Calculated properties

crystal  symmetry  system  lab value  functional  remark  result
tetragonal CuGa₂AsTe₂  I4̄m2  C_As center  -  DFT-HSE06  -  (0/-1) level relative to the valence band maximum 0.03 eV; (0/-1) level's depth below the conduction band minimum 0.91 eV
tetragonal Zr₄Cr₄Si₇ (210)  I4/mmm  Si (out of ZrSi) termination above ZrCr₂  -  DFT-r2SCAN  -  E_vac − E_F 4.03 eV
Na6MgS4  P63mc  Mg vacancy  -  r2SCAN with HSE06 band edges  further charges may be stable  0–0 transition energy for electron capture starting from charge state 0 2.06 eV; Franck-Condon shift d_FC for capture of an electron by a center of charge 0 2.24 eV; mean phonon energy of the q → q − 1 electron-capture transition with q = 0 26 meV; lower-bound Huang-Rhys factor for capture of an electron by the defect with charge 0 86.2; classical energy barrier to non-radiative electron capture by the defect in charge state 0 0.00 eV
orthorhombic zirconium molybdate  Pmn2₁  -  volume 17.87 Å³/atom (diffraction)  DFT-r2SCAN  -  mean atomic volume 18.1 Å3/atom